Calculated properties

According to rVV10, tetragonal CS₂ [P4₂/mnm] (remark: without LO-TO splitting) has a highest zone-center phonon of 1477 cm-1. Experiment gives CS2 (Cmce) a highest zone-centre phonon of 1530 cm⁻¹ (ATR infrared). At the PBEsol level, trigonal CsLaZnF₆ [P312] (remark: without LO-TO splitting) shows a highest zone-center phonon of 431 cm-1. According to PBEsol, rhombohedral HgZnSSe [R3m] (remark: without LO-TO splitting) has a highest zone-center phonon of 270 cm-1. At the HSE06 level, tetragonal SrPdAl₃ [I4mm] (remark: without LO-TO splitting) shows a highest zone-center phonon of 287 cm-1. According to PBEsol, NbPt [P4/nmm] (remark: without LO-TO splitting) has a highest zone-center phonon of 237 cm-1. At the PET-OMAD-S (machine-learned potential) level, cubic LaCu₅ [F4̄3m] (remark: without LO-TO splitting) shows a highest zone-center phonon of 269 cm-1. According to PET-OMat-S (machine-learned potential), Co5Al2In [Cmmm] (remark: without LO-TO splitting) has a highest zone-center phonon of 324 cm-1. According to PBEsol, monoclinic AgCd₂GaTe₄ [Pm] (remark: without LO-TO splitting) has a highest zone-center phonon of 207 cm-1. According to r2SCAN, B3AlAs4 [Amm2] (remark: without LO-TO splitting) has a highest zone-center phonon of 677 cm-1. According to rVV10, orthorhombic C₂N₂Se [Cmce] (at a pressure of 2 GPa) (remark: without LO-TO splitting) has a highest zone-center phonon of 2194 cm-1. At the MACE-MPA-0 (machine-learned potential) level, hexagonal V₂Mn₃Au [P6₃/mmc] (remark: without LO-TO splitting) shows a highest zone-center phonon of 258 cm-1. According to SevenNet-l3i5+D3(BJ) (machine-learned potential), COSe [R3m] (+1.5% biaxial strain in the (10-10) plane) (remark: without LO-TO splitting) has a highest zone-center phonon of 2061 cm-1. At the PBEsol level, B2 RuGa [Pm3̄m] ((001) biaxial strain, ε_∥ = +1.5%, ε_⊥ = 0) (remark: without LO-TO splitting) shows a highest zone-center phonon of 208 cm-1. At the SevenNet-l3i5+D3(BJ) (machine-learned potential) level, orthorhombic Cs₂PdS₂ [Immm] (remark: without LO-TO splitting) shows a highest zone-center phonon of 299 cm-1. At the r2SCAN level, Co6CdHg2Si3 [Cmmm] (remark: without LO-TO splitting) shows a highest zone-center phonon of 392 cm-1. At the PBEsol level, cubic NbIr₂ [Fd3̄m] (remark: without LO-TO splitting) shows a highest zone-center phonon of 293 cm-1.